First-principles data

When Al5Ge3 in Pmma, orthorhombic is calculated with DFT-r2SCAN, the slope of wavenumber versus pressure for the highest mode at the Brillouin zone centre is 6.82 cm⁻¹ per GPa, the Grüneisen constant of the highest-wavenumber vibration at the Brillouin zone centre is 1.54, the Raman pressure coefficient ∂ω/∂p (highest-frequency Raman line) is 6.82 cm⁻¹ per GPa, the lowest mode Grüneisen parameter among Γ-point phonons above 50 cm⁻¹ is -0.93, the bulk modulus from hydrostatic compression is 79 GPa and the frequency of the highest optical mode at q = 0 neglecting LO–TO splitting is 349 1/cm.

We ran DFT-r2SCAN on NiIrSi in F-43m and found that its slope of wavenumber versus pressure for the highest mode at the Brillouin zone centre is 3.14 cm⁻¹ per GPa, its Grüneisen constant of the highest-wavenumber vibration at the Brillouin zone centre is 1.79, its Raman pressure coefficient ∂ω/∂p (highest-frequency Raman line) is 3.14 cm⁻¹ per GPa, its lowest mode Grüneisen parameter among Γ-point phonons above 50 cm⁻¹ is 1.79, its bulk modulus from hydrostatic compression is 232 GPa and its frequency of the highest optical mode at q = 0 neglecting LO–TO splitting is 406 1/cm.

We ran DFT-r2SCAN on YF3 in P-3c1, trigonal and found that its slope of wavenumber versus pressure for the highest mode at the Brillouin zone centre is 4.99 cm⁻¹ per GPa, its Grüneisen constant of the highest-wavenumber vibration at the Brillouin zone centre is 1.41, its dω/dP of the highest-frequency Raman mode is 4.99 cm⁻¹ per GPa, its lowest mode Grüneisen parameter among Γ-point phonons above 50 cm⁻¹ is -2.83, its bulk modulus from hydrostatic compression is 137 GPa and its frequency of the highest optical mode at q = 0 neglecting LO–TO splitting is 486 1/cm. As measured, YF3 (Pnma) has a highest zone-centre phonon of 514 cm⁻¹ (295 K, polarized Raman).

We ran DFT-r2SCAN on Ni3Ge2 in Pmmn, orthorhombic and found that its slope of wavenumber versus pressure for the highest mode at the Brillouin zone centre is 3.89 cm⁻¹ per GPa, its Grüneisen constant of the highest-wavenumber vibration at the Brillouin zone centre is 2.13, its Raman pressure coefficient ∂ω/∂p (highest-frequency Raman line) is 3.89 cm⁻¹ per GPa, its lowest mode Grüneisen parameter among Γ-point phonons above 50 cm⁻¹ is 0.18, its bulk modulus from hydrostatic compression is 174 GPa and its frequency of the highest optical mode at q = 0 neglecting LO–TO splitting is 319 1/cm.

We ran r2SCAN+U on Ca3Cr2Si3O12 in Ia-3d and found that its slope of wavenumber versus pressure for the highest mode at the Brillouin zone centre is 4.82 cm⁻¹ per GPa, its Grüneisen constant of the highest-wavenumber vibration at the Brillouin zone centre is 0.78, its Raman pressure coefficient ∂ω/∂p (highest-frequency Raman line) is 4.82 cm⁻¹ per GPa, its lowest mode Grüneisen parameter among Γ-point phonons above 50 cm⁻¹ is 0.44, its bulk modulus from hydrostatic compression is 161 GPa and its frequency of the highest optical mode at q = 0 neglecting LO–TO splitting is 1002 1/cm.

We ran DFT-r2SCAN on Tm12Ca3H4O12F14 in P-3m1, trigonal and found that its slope of wavenumber versus pressure for the highest mode at the Brillouin zone centre is 28.55 cm⁻¹ per GPa, its Grüneisen constant of the highest-wavenumber vibration at the Brillouin zone centre is 3.08, its dω/dP of the highest-frequency Raman mode is 28.55 cm⁻¹ per GPa, its lowest mode Grüneisen parameter among Γ-point phonons above 50 cm⁻¹ is 0.46, its bulk modulus from hydrostatic compression is 112 GPa and its frequency of the highest optical mode at q = 0 neglecting LO–TO splitting is 1043 1/cm.

We ran DFT-r2SCAN on RhAlBeSe4 in Imma, orthorhombic and found that its slope of wavenumber versus pressure for the highest mode at the Brillouin zone centre is 9.49 cm⁻¹ per GPa, its Grüneisen constant of the highest-wavenumber vibration at the Brillouin zone centre is 1.84, its Raman pressure coefficient ∂ω/∂p (highest-frequency Raman line) is 9.49 cm⁻¹ per GPa, its lowest mode Grüneisen parameter among Γ-point phonons above 50 cm⁻¹ is -0.32, its bulk modulus from hydrostatic compression is 88 GPa and its frequency of the highest optical mode at q = 0 neglecting LO–TO splitting is 453 1/cm.

We ran DFT-r2SCAN on Pt8Si3B in Cm, monoclinic and found that its slope of wavenumber versus pressure for the highest mode at the Brillouin zone centre is 3.76 cm⁻¹ per GPa, its Grüneisen constant of the highest-wavenumber vibration at the Brillouin zone centre is 1.51, its Raman pressure coefficient ∂ω/∂p (highest-frequency Raman line) is 3.76 cm⁻¹ per GPa, its lowest mode Grüneisen parameter among Γ-point phonons above 50 cm⁻¹ is 1.51, its bulk modulus from hydrostatic compression is 225 GPa and its frequency of the highest optical mode at q = 0 neglecting LO–TO splitting is 563 1/cm.